[r2SCANh] MgZrO3 (R3c): cell volume per atom = 11.4 Å³ per atom
[r²SCAN] AgCa2Sr (Cmcm, No. 63): shear modulus = 7 GPa, Young's modulus E = 18 GPa
[r2SCAN+U] Bi2MgMnO6 (C2/c, No. 15): calculated density = 8.30 g cm⁻³, ΔE vs. competing phases = 9 meV per atom
[r2SCANh] CuO3Ta (R-3c, No. 167): computed energy band gap = 1.72 eV [experiment: band gap = 2.23 eV (powder, diffuse reflectance)]
[r²SCAN] Na4Mn5O12 (C2) (remark: the magnetic order is undecided): maximum local magnetic moment = 2.53 μ_B, net magnetization = 0.15 T, FM stabilisation energy against the most favourable competing order = -13 meV per magnetic atom
[r2SCAN+rVV10] monoclinic gallium telluride (C2/m, No. 12): cell volume per atom = 30.4 Å³ per atom [experiment: volume = 29.94 Å³/atom (diffraction)]
[r2SCAN+rVV10] Mg(ClO4)2 (P21/c): calculated density = 2.70 g cm⁻³, ΔE vs. competing phases = 66 meV per atom, cohesive energy E_c = 3.07 eV per atom [experiment: density = 2.6 g/cm³ (given as specific gravity)]
[r2SCAN+rVV10] Co2In3La7 (Cmmm, No. 65): magnetic moment = 0.00 μB per atom